DFT results

DD-RSH-CAM+SOC run on YBaBS4 [C2/m, No. 12] finished: computed energy gap = 3.08 eV
LDA run on Bi2O2S (bismuth oxysulfide) [P-3m1, No. 164] finished: computed energy gap = 1.58 eV
WC run on SrCaAsI [R3m] finished: computed energy gap = 1.47 eV
r2SCANh run on ordered Ga0.6Al0.4P0.8Sb0.2 [R3m, No. 160] finished: computed energy gap = 0.80 eV
r2SCAN run on NaBC [P-6m2, No. 187] finished: computed energy gap = 0.68 eV
HSE12s run on AgRh2Ru [P4/mmm, No. 123] finished: computed energy gap = 0.00 eV
HSE06 run on InPd2Ta [P4/mmm, No. 123] finished: computed energy gap = 0.00 eV
WC run on RbTaF6 (rubidium hexafluorotantalate) [Fm-3m, No. 225], -1% uniaxial strain along [001] finished: computed energy gap = 6.58 eV
rev-vdW-DF2 run on ordered Mg0.6Zn0.1Cd0.3 [Cm, No. 8] finished: computed energy gap = 0.00 eV
GW (G0W0@r2SCAN) run on ordered MgSe0.5Te0.5 [I-42d, No. 122], -1.5% biaxial strain in the (100) plane finished: computed energy gap = 3.98 eV
HSE06+D3(BJ) run on AlNH2 [Cm, No. 8] finished: computed energy gap = 5.59 eV
LDA run on CsCl-type InRh, +1.6% biaxial strain in the (110) plane, other dimensions held finished: computed energy gap = 0.00 eV
optB88-vdW run on TiZnBi [I4/mmm] finished: computed energy gap = 0.00 eV
PBEsol run on TiSn2C3 [P63mc] finished: computed energy gap = 1.14 eV
DD-r2SCANH run on VCa2AsO7 [Cm, No. 8] finished: computed energy gap = 6.99 eV
r2SCANh run on LuCaNaH6 [P-6, No. 174] finished: computed energy gap = 4.26 eV
HSE06 run on HfRuAl2 [F-43m], on the lattice of TiRuAl2 finished: computed energy gap = 0.68 eV
HSE06 run on InPdAuLa [R3m, No. 160] finished: computed energy gap = 0.00 eV
HSE12s run on Rh9VTi2 [P-3m1, No. 164] finished: computed energy gap = 0.00 eV
HISS run on CaIn2SnO6 [R3], at 12 GPa finished: computed energy gap = 4.94 eV
HSE06 run on AlTaZr4 [Amm2, No. 38] finished: computed energy gap = 0.00 eV
GLLB-SC run on chalcopyrite AgAlS2 [I-42d], +2% uniaxial strain along [001] finished: computed energy gap = 3.75 eV [experimental value: unstrained AgAlS2 (chalcopyrite, I-42d): band gap 3.13 eV]
r2SCAN run on L12 Ru3Nb [Pm-3m, No. 221], +1% uniaxial strain along [001] finished: computed energy gap = 0.00 eV [experimental value: unstrained Ru3Nb (phase not stated): band gap 0 eV (a metal, no gap)]
HSE06 run on AlMoV4 [P4/mmm, No. 123], at 2 GPa finished: computed energy gap = 0.00 eV
M08-HX run on 2H-molybdenum ditelluride [P6_3/mmc, No. 194], +0.5% uniaxial strain along [11-20] finished: computed energy gap = 2.97 eV [experimental value: unstrained MoTe2 (2H, P63/mmc): band gap 1.0 eV]
HSE06 run on Ag3BaGe [I4mm, No. 107] finished: computed energy gap = 0.00 eV
HSE06 run on BiPt2Dy2Sb [P-4m2, No. 115] finished: computed energy gap = 0.00 eV
TPSSh run on SnTiS2Se2 [P3m1], at 6 GPa finished: computed energy gap = 0.29 eV
optB88-vdW run on Hf3S3SeTe2 [P31m], +1.12% shear strain between [11-20] and [0001] finished: computed energy gap = 0.23 eV
HSE12s run on In2CaSe4 [I422, No. 97] finished: computed energy gap = 2.43 eV
HSE06 run on Ag3PS4 [Pmn21] finished: computed energy gap = 2.21 eV [experimental value: band gap 2.43 eV (powder, diffuse reflectance)]
AM05 run on Co2NiSi6 [P-3m1] finished: computed energy gap = 0.00 eV